First-principles data

* hexagonal La2Pt8NiPd (P-6m2): WC volume 17.9 Å³ per atom
* trigonal GaAl5 (P-3m1): PBEsol volume 16.4 Å³ per atom
* ZnGa4Al5 (P2/m): PBEsol volume 16.4 Å³ per atom
* tetragonal WPt4Cu3 (I4/mmm): EAM (force field) volume 13.8 Å³ per atom
* rhombohedral HfZn3Ga3 (R-3m): r2SCAN volume 17.7 Å³ per atom
* M-type lutetium tantalate: SevenNet-l3i5 (machine-learned potential) volume 12.0 Å³ per atom [measured: LuTaO4 (P2/c): volume = 11.92 Å³/atom (diffraction)]
* tetragonal RhCo4Ga5 (P4/mmm): r2SCAN (remark: doubtful) volume 12.0 Å³ per atom
* monoclinic TaNb2Mo8 (C2/m): PBEsol volume 15.9 Å³ per atom
* rhombohedral Fe4CoAl2 (R-3m): vdW-DF2 volume 12.3 Å³ per atom
* orthorhombic Al5P2AsSb2 (Imm2): SevenNet-0 (machine-learned potential) volume 24.5 Å³ per atom
* Al2S3 (C2/m): PBEsol volume 18.6 Å³ per atom
* monoclinic GaAlSb2 (Cm): PBEsol volume 28.9 Å³ per atom